BaAl4 (#139), (001) in-plane biaxial strain of +1.5%; vdW-DF-C09; cell volume per atom: 23.7 Å^3/atom
B2Al5As4Bi3 (R3m), at 1 GPa; r²SCAN; cell volume per atom: 23.4 Å^3/atom
Zn2InBi2 (#139); r2SCAN+SOC; cell volume per atom: 27.0 Å^3/atom
chalcopyrite CdSnP2, (100) in-plane biaxial strain of +2%; r²SCAN; cell volume per atom: 25.9 Å^3/atom
In2AlP2As (#156); HSE06; cell volume per atom: 24.7 Å^3/atom
LaNbO4 (#141); r²SCAN; cell volume per atom: 16.5 Å^3/atom; vs experiment: LaNbO4 (C2/c): volume 13.95 Å³/atom (diffraction)
Zr2NiSi3 (#194); r²SCAN; cell volume per atom: 14.6 Å^3/atom
Pd2Pb (#194), (0001) in-plane biaxial strain of -2%; SevenNet-l3i5 (machine-learned potential); cell volume per atom: 18.1 Å^3/atom
MgY3Rh3Zn2 (#38); PET-MAD-S 1.6 (machine-learned potential); cell volume per atom: 19.3 Å^3/atom
C6H4BrNO (#14); r2SCAN+D3(BJ); cell volume per atom: 11.8 Å^3/atom; vs experiment: volume 12.52 Å³/atom (290 K, diffraction)
Mg2HgCdTe4 (#156); PBEsol; cell volume per atom: 33.9 Å^3/atom
InGaMgO4 (#160); MACE-MPA-0 (machine-learned potential); cell volume per atom: 12.1 Å^3/atom
PtCoO2 (R-3m); r²SCAN; cell volume per atom: 10.2 Å^3/atom
Y2TaAs3O (Immm); SevenNet-0 (machine-learned potential); cell volume per atom: 21.7 Å^3/atom
WCrNi (#74); PET-OMat-S (machine-learned potential); cell volume per atom: 12.6 Å^3/atom
RuSiO4 (#65); BEEF-vdW; cell volume per atom: 9.4 Å^3/atom
CaLu2O4 (#227); MACE-MPA-0+D3(BJ) (machine-learned potential); cell volume per atom: 14.7 Å^3/atom; vs experiment: CaLu2O4 (Pnma): volume 13.29 Å³/atom (diffraction)
BaSbSe2F (P21/c); r2SCAN+D3(BJ)-ATM; cell volume per atom: 27.8 Å^3/atom; vs experiment: BaSbSe2F (P-1): volume 26.88 Å³/atom (293 K, diffraction)
Pt4Co4Ge (#139); r²SCAN; cell volume per atom: 13.3 Å^3/atom
NpRh2Ge2 (I4/mmm), +0.5% biaxial strain in the (110) plane; PBEsol; cell volume per atom: 17.2 Å^3/atom
Pb2SnS3 (#59), (001) in-plane biaxial strain of -1%; PET-OMAD-S (machine-learned potential); cell volume per atom: 24.7 Å^3/atom
NiSe2 (#186); HSE06+D3(BJ); cell volume per atom: 17.4 Å^3/atom; vs experiment: NiSe2 (Pa-3): volume 17.65 Å³/atom (diffraction)
TaNb (#129); PET-OMat-S (machine-learned potential); cell volume per atom: 18.3 Å^3/atom
MgCu2O3 (Pmmn), +1% uniaxial strain along [100]; r²SCAN; cell volume per atom: 9.9 Å^3/atom; vs experiment: unstrained MgCu2O3 (Pmmn): volume 9.94 Å³/atom (diffraction)
Mo3Pt5 (P4/mmm); PET-OMat-S (machine-learned potential); cell volume per atom: 15.4 Å^3/atom
Fe5CoRh2 (#139); LDA; cell volume per atom: 11.7 Å^3/atom
RbTaCl6 (R-3m); r²SCAN (remark: doubtful: two programs disagree under PBEsol); cell volume per atom: 29.1 Å^3/atom
GeBiS (#12); rev-vdW-DF2; cell volume per atom: 27.0 Å^3/atom
CdHfF6 (#148); PET-OMat-S (machine-learned potential); cell volume per atom: 19.2 Å^3/atom
RuIrNi4Al2C (P4/mmm); PBEsol; cell volume per atom: 11.5 Å^3/atom
chalcopyrite ZnGeP2 (#122), (110) in-plane biaxial strain of -1.5%; GAM; cell volume per atom: 20.0 Å^3/atom; vs experiment: unstrained ZnGeP2 (I-42d): volume 20.05 Å³/atom (diffraction)
cubic Laves phase PuPt2; HSE06; cell volume per atom: 18.8 Å^3/atom; vs experiment: volume 18.53 Å³/atom (diffraction)